Calculated properties

Q: What does DFT-PBEsol give for KGeO3 [P4mm]?
A: The formation energy is -1.37 eV atom⁻¹.

Task: estimate the DFT (LDA) result for InGa5PSb5 [Pmm2] (remark: doubtful: it includes the strain energy of another functional's geometry).
Answer: formation energy -0.11 eV atom⁻¹

Task: estimate the PET-OMat-S (machine-learned potential) result for BaAg5 [F-43m].
Answer: formation energy -0.11 eV atom⁻¹

Task: estimate the DFT-PBEsol result for BaEu4Sc [P4/mmm].
Answer: formation energy 0.06 eV atom⁻¹

Task: estimate the hybrid DFT (HSE06) result for LiPtGa [P6_3/mmc].
Answer: formation energy -0.78 eV atom⁻¹

Q: What does MACE-MPA-0+D3(BJ) (machine-learned potential) give for RbNbS2 [P-6m2]?
A: The formation energy is -1.28 eV atom⁻¹.

Task: estimate the hybrid DFT (HSE06) result for CsYRuH6 [F-43m].
Answer: formation energy -0.28 eV atom⁻¹

Q: What does MACE-MPA-0 (machine-learned potential) give for PtNi2Ge4 [R-3m]?
A: The formation energy is -0.30 eV atom⁻¹.

Experiment gives SrAl2O4 (P21) a formation enthalpy of -2325 kJ/mol (298 K, Barin's thermochemical tables).
Task: estimate the GAM result for SrAl2O4 [P21].
Answer: formation energy -2.58 eV atom⁻¹

Q: What does rVV10 give for SnZnSeTe [P6_3mc]?
A: The formation energy is -0.34 eV atom⁻¹.

Task: estimate the PET-MAD-S 1.6+D3(BJ) (machine-learned potential) result for CsGeTlCl6 [P312].
Answer: formation energy -1.25 eV atom⁻¹

Q: What does DFT (r2SCAN) give for In2Ge2Ga2Te5Se [Amm2]?
A: The formation energy is -0.20 eV atom⁻¹.

Task: estimate the PET-OMat-S (machine-learned potential) result for YCoSi [P4/nmm].
Answer: formation energy -0.75 eV atom⁻¹

Task: estimate the RPA@r2SCAN result for RuB [Immm].
Answer: formation energy -0.28 eV atom⁻¹

Task: estimate the optB88-vdW result for Hf2SnS3Se3 [P3m1] (remark: doubtful: it includes the strain energy of another functional's geometry).
Answer: formation energy -1.16 eV atom⁻¹

Q: What does hybrid DFT (HSE06) give for Hf3ZrB2S2 [P3m1] (remark: doubtful: it includes the strain energy of another functional's geometry)?
A: The formation energy is -1.33 eV atom⁻¹.